Computed values

We ran r2SCAN+rVV10 on NaI (Fm-3m) and found that its formation energy is -1.47 eV atom⁻¹. Experiment gives NaI (Fm-3m) a formation enthalpy of -287.7 kJ/mol (compiled standard enthalpy).
We ran HSE on NaCaInAs2 (Cmc21) and found that its formation energy is -0.76 eV atom⁻¹.
When Y3AlN (Pm-3m) is calculated with r²SCAN, the formation energy is -1.06 eV atom⁻¹.
When SnGe2O6 (P-31m) is calculated with HSE, the formation energy is -1.67 eV atom⁻¹.
When Li2Ti2CO2 (R-3m) is calculated with r²SCAN, the formation energy is -1.89 eV atom⁻¹.
When LaMgPd (P-62m) is calculated with r²SCAN, the formation energy is -0.66 eV atom⁻¹.
We ran r2SCAN+rVV10 on Ac2Ir2I (P63/mmc) and found that its formation energy is -1.07 eV atom⁻¹.
We ran HSE06+D3 on Ag2MnCl4 (Cmmm) and found that its formation energy is -1.07 eV atom⁻¹.
When Ba3TiAu4 (I-43m) is calculated with GGA-PBEsol, the formation energy is -0.35 eV atom⁻¹.
We ran r²SCAN on MgZr(CN2)3 (P6322) and found that its formation energy is -0.62 eV atom⁻¹.
We ran r²SCAN on NaSbN2 (I-42d) (treated as non-magnetic) and found that its formation energy is 0.07 eV atom⁻¹.
When ZnC2H5Cl (Pmn21) is calculated with r2SCAN+rVV10, the formation energy is -0.31 eV atom⁻¹.
We ran r²SCAN on PbBrCl (Pmn21) and found that its formation energy is -1.20 eV atom⁻¹.
We ran HSE on Sn2SiN4 (Fd-3m) and found that its formation energy is 0.01 eV atom⁻¹.
We ran r²SCAN on NbO2F (Cm) and found that its formation energy is -3.06 eV atom⁻¹.
When CsVO3 (Pbcm) is calculated with r2SCAN+rVV10, the formation energy is -2.59 eV atom⁻¹.